Calculated properties

Q: What does PBEsol give for TiZr3HfO10 (R3m)?
A: The hole conductivity effective mass (directional harmonic mean) is 0.853 mₑ.

Task: estimate the HSE03 result for MnWC2 (P63/mmc) (on the lattice of MnWN2).
Answer: total magnetic moment per atom 0.75 μB per atom

Q: What does LAK give for double perovskite MoFePb2O6 (remark: doubtful)?
A: The theoretical Eg is 0.00 eV.

Q: What does rVV10 give for chloranil (C6Cl4O2) ((001) plane strained biaxially by +1.5%) (remark: doubtful)?
A: The hole conductivity effective mass (directional harmonic mean) is 2.421 mₑ.

Task: estimate the v2-sregTM result for NiCoRu (P3m1).
Answer: total magnetic moment per atom 0.80 μB per atom

Task: estimate the MACE-MPA-0 (machine-learned potential) result for SnCo7 (Fm-3m).
Answer: G_VRH 76.45 GPa, Young's modulus (Voigt–Reuss–Hill average) 200.3 GPa, stiffness matrix element C11 231.6 GPa, stiffness matrix element C12 147.9 GPa, stiffness matrix element C44 114.4 GPa and Voigt-Reuss-Hill Poisson ratio ν_VRH 0.310

Q: What does r2SCAN give for CaPb4O5 (I4/m)?
A: The θD^el is 215.9 K.

Q: What does HSE06 give for Mg2Pb3Se3S2 (Imm2)?
A: The theoretical Eg is 1.16 eV.

Q: What does r2SCAN give for NbLi7 (Fm-3m)?
A: The E_f is 0.47 eV/atom.

Q: What does PBEsol give for InK2CsBr4 (I4/mmm) (pressure: 4 GPa)?
A: The hole conductivity effective mass (directional harmonic mean) is 0.287 mₑ.

Q: What does PBEsol give for Ga2Sc (P6/mmm)?
A: The N(E) within ~0.2 eV of EF is 0.385 states/eV per atom and the average Fermi velocity is 5.675 10⁵ m/s.

Task: estimate the MACE-MPA-0 (machine-learned potential) result for Ag2V (Cmcm).
Answer: atomic volume 17.0 Å³ per atom

Q: What does LDA give for Y6CdMgSi4 (P4/mmm)?
A: The N(E) within ~0.4 eV of EF is 0.841 states/eV per atom.

Task: estimate the HSE06+D3 result for PoBiBr (P3m1) (+3% strain along [11-20], no Poisson relaxation).
Answer: strong-absorption onset (α = 10 μm⁻¹) 2.172 eV, reflectance R at λ = 589 nm 35.29 %, real refractive index (589 nm) 3.880, Im(ñ) at 589 nm 0.413, real refractive index (193 nm) 0.618 and Im(ñ) at 193 nm 1.591

Q: What does MACE-MPA-0 (machine-learned potential) give for NiVBaP2 (I-4m2)?
A: The K0 is 76 GPa.

Q: What does LDA give for GaRuMn2 (P4/mmm) (pressure: 8 GPa)?
A: The N(E) within ~0.4 eV of EF is 0.807 states/eV per atom and the largest local magnetic moment (spin contribution) is 2.652 Bohr magnetons.

Q: What does r2SCAN give for CoHfGe (Pnma) (+1.5% strain along [010], no Poisson relaxation)?
A: The mean nearest-neighbor separation is 2.504 Å, the shortest bond length from Hf to its first coordination sphere is 2.728 Å and the distance from hafnium to the furthest atom in its first coordination sphere is 3.500 Å.

Task: estimate the r2SCAN result for 1T-palladium diselenide (strained +1.2% in shear between [0001] and [1-100]).
Answer: theoretical Eg 0.00 eV
Measurements on PdSe2 (orthorhombic, Pbca) find a band gap of 0.4 eV (polycrystal, thermal gap, p-type).

Task: estimate the PBEsol result for HgTe (P3221) (-3.6% uniaxial strain along [0001]).
Answer: atomic volume 29.8 Å³ per atom
Experiment gives unstrained HgTe (F-43m) a volume of 33.85 Å³/atom (diffraction).

Q: What does r2SCAN give for Mn3Ta5 (P4/mmm)?
A: The theoretical Eg is 0.00 eV.

Task: estimate the AM05 result for Sn2Si4GeC (Pm) (pressure: 3 GPa).
Answer: theoretical Eg 0.00 eV

Task: estimate the LDA result for Al3In4N2Sb5 (R3m) (remark: doubtful: it includes the strain energy of another functional's geometry).
Answer: E_f 0.04 eV/atom

Q: What does PBEsol give for CuSrO2 (Cmmm)?
A: The mass per unit volume is 5.827 g cm⁻³, the mean nearest-neighbor separation is 2.092 Å, the length of lattice vector a is 5.482 Å, the lattice parameter b is 11.25 Å, the unit cell dimension c is 3.386 Å and the ⟨dNN⟩ (Sr site, 8-fold coordination) is 2.602 Å.
When CuSrO2 (Cmcm) is measured, the density is 5.32 g/cm³ (single crystal, X-ray density).

Q: What does PBEsol give for ZnKRbSe (F-43m) (remark: doubtful)?
A: The Voigt-Reuss-Hill Poisson ratio ν_VRH is 0.275.

Q: What does r2SCAN give for ZrSc4O (C2/c) (+4.5% uniaxial deformation along [100])?
A: The length of lattice vector a is 14.98 Å, the lattice parameter b is 5.638 Å, the unit cell dimension c is 6.034 Å, the mass per unit volume is 3.894 g cm⁻³, the mean nearest-neighbor separation is 2.415 Å and the shortest bond length from Sc to its first coordination sphere is 2.216 Å.

Q: What does HLE17 give for V2FeSi2 (P4/mbm)?
A: The N(E) within ~0.2 eV of EF is 0.692 states/eV per atom, the spin polarization ratio near the Fermi energy is 19.58 % and the largest local magnetic moment (spin contribution) is 2.461 Bohr magnetons.

Q: What does LDA give for C4H6 (C2/m) ((001) plane strained biaxially by -1.5%)?
A: The CBM effective mass is 0.87 mₑ.

Q: What does AM05 give for PbTaCa2O6 (R3) (remark: doubtful: the average over energy may be far from the value at the Fermi level itself, and can even change the other way)?
A: The N(E) within ~0.2 eV of EF is 0.362 states/eV per atom.

Task: estimate the r2SCAN result for Ta3Nb2VAs3P3 (C2) (+4.5% uniaxial strain along [001]).
Answer: strain energy Es 29.94 meV/atom and uniaxial stress σ (positive in tension) 12.61 GPa

Task: estimate the HSE06 result for CrCuSr2O3S (Pmmn) (up-down-up-down spin configuration).
Answer: total magnetic moment per atom 0.00 μB per atom

Q: What does PBE+U give for WV3P4O20 (P2)?
A: The largest local magnetic moment (spin contribution) is 0.610 Bohr magnetons.

Task: estimate the r2SCAN result for InCu2AgPd2 (P-6m2) (pressure: 16 GPa).
Answer: theoretical Eg 0.00 eV